| formula | symmetry | case | method | remark | result | lab value |
|---|---|---|---|---|---|---|
| CoAl2O4 | Fd-3m | - | DFT-PBEsol | - | lattice parameter along the a axis 8.111 Å | a = 8.107 Å (spinel) |
| fcc Cu | - | Mn_Cu, 1 out of 27 | DFT-PBEsol | - | lattice parameter along the a axis 3.575 Å; average distance from the impurity site to the 12 nearest atoms 2.537 Å; ΔV/V (per-atom volumes) 0.789 % | - |
| Mg2Cd2TeSe3 | C2 | - | DFT-PBEsol | - | calculated Eg 1.36 eV | - |
| MoSi2 | Fmmm | vanadium on the Mo site, +0.75% biaxial strain in the (110) plane, 1/9 doping | SevenNet-0 (machine-learned potential) | - | substitution energy E_sub 0.44 eV | - |
| ZnTi4As4Se | I4/mmm | - | SevenNet-l3i5 (machine-learned potential) | - | formation enthalpy -0.55 eV atom⁻¹ | - |
| RhCo2 | P-3m1 | (10-10) facet, 11.3 Å thick | DFT-PBEsol | - | N(E) within ~0.2 eV of EF 1.307 states/eV per atom; spin polarization around the Fermi energy -48.20 %; maximum local spin moment 1.953 μ_B | - |
| galena (PbS) | Fm-3m | (1 1 0) facet, 10.4 Å thick | DFT-PBEsol | - | work function 4.27 eV | PbS (Fm-3m): work function 4.8 eV |
| TiCuAl2 | P4/mmm | (1 1 0) facet, 4.0 Å thick | rev-vdW-DF2 | - | work function 4.23 eV | - |
| ThFe2CSi | Cmcm | Vac_Th[0], 30-atom cell, chemical potentials of the pure elements | DFT-r2SCAN | doubtful: it includes the strain energy of another functional's geometry | energy of formation 3.46 eV | - |
| HfTiSi | Cmcm | (0 0 1) facet, 10.7 Å thick | DFT-PBEsol | - | surface formation energy 1.64 J/m^2 | - |
| α-Zr | P63/mmc | - | DFT-PBEsol | - | V/N 22.6 A^3/atom | volume 23.28 Å³/atom (diffraction) |
| Ge3C | R3m | - | DFT-PBEsol | - | N(E) within ~0.4 eV of EF 0.171 states/eV per atom | - |
| ordered Ge1.5Si1.5N4 | P-6 | Vac_Ge[0], 28-atom cell, chemical potentials of the pure elements | RPBE | doubtful: it includes the strain energy of another functional's geometry | energy of formation 7.83 eV | - |
| Mg2ZnCl6 | C2/m | 2D sheet, 2 monolayers | HSE06@PBE | - | calculated Eg^dir 6.522 eV | - |
| FeTeSe | Pmn21 | (100) surface, 7.5 Å film | DFT-PBEsol | doubtful | work function 4.89 eV | - |
| YSc3AlN5 | R3m | O_N (site 1 of 5), 1 out of 15 | DFT-PBEsol | doubtful: it includes the strain energy of another functional's geometry | substitution energy E_sub -3.15 eV | - |
| SrS | - | slab cut parallel to the (110) plane, t ≈ 8 Å, outermost Sr atoms replaced with Ba | DFT-PBEsol | - | nearest-neighbor distance averaged over all atoms 2.941 Å; vertical distance between the top and bottom atoms 6.412 Å; first-neighbor distance from a substitutional site to the film's host atoms 2.985 Å | - |
| ordered Ta0.5Nb0.5As | Imm2 | Ti_Ta, doped with 20% titanium and biaxially strained by +0.5% in the (001) plane (tetragonal {001}) | DFT-PBEsol | - | lattice parameter along the a axis 3.442 Å; cell length b 3.460 Å; c 11.53 Å; average distance from the impurity site to the 6 nearest atoms 2.586 Å; ΔV/V (per-atom volumes) -0.145 % | - |
| HfCoNiSi2 | C2/m | (010) surface, 7.4 Å film | r2SCAN+rVV10 | doubtful: it includes the strain energy of another functional's geometry | surface formation energy 2.84 J/m^2 | - |
| AgCuIn2S4 | I-4 | - | DFT-PBE | - | lattice parameter along the a axis 5.722 Å; c 11.46 Å | - |
| La2YScO6 | Cm | (010) surface, 7.5 Å film | optB88-vdW | - | electron affinity χ 0.92 eV | - |
| Hg5SSe4 | R3m | (11-20) surface, 4.3 Å film | WC | - | E_vac − E_VBM 5.33 eV | - |
| thenardite (Na2SO4) | Fddd | (010) surface, 7.1 Å film | DFT (LDA) | - | E_vac − E_VBM 6.69 eV | - |
| GeTe | - | slab cut parallel to the (11-20) plane, t ≈ 13 Å, outermost Ge atoms replaced with Pb | DFT-HSE06 | - | electron affinity χ 3.58 eV | - |
| BeTeO4 | I-4 | B_Be, 1 out of 5 | mBJ | - | total spin moment per cell 0.926 μ_B; maximum local spin moment 0.036 μ_B | - |
| ilmenite-type LiTaO3 | - | (0001) facet, 19.3 Å thick | DFT (LDA) | - | electron affinity χ 2.70 eV | - |
| Sc2Si3N4O3 | P-421m | - | DFT (LDA) | - | me* 1.08 m_e | - |
| Cd2Zn2S3Se | P3m1 | Vac_Cd[0] (next to 1 S and 3 Se), 32-atom cell, chemical potentials of the pure elements | DFT-PBEsol | doubtful | energy of formation 2.54 eV | - |
| ordered In0.5Al0.5As | R3m | Pb_In, in-plane biaxial strain of -1.2%, (0001) orientation (pseudocubic {111}), 1-in-7 substitution | DFT-PBE | - | substitution energy E_sub 1.33 eV | - |
| SrCaSi | Pnma | (0 1 0) facet, 7.3 Å thick | DFT-PBE | - | electron affinity χ 2.80 eV | - |
| CoPdNi | P3m1 | (11-20) facet, 3.9 Å thick | DFT-r2SCAN | - | total magnetic moment per atom 1.10 μB/atom | - |
| ZnSnSb2 | I-42d | S substituting for Sb, 1 in 16 | DFT-r2SCAN | doubtful: the k-mesh, or the interpolation on it, may be too coarse | lattice parameter along the a axis 6.355 Å; c 12.40 Å | - |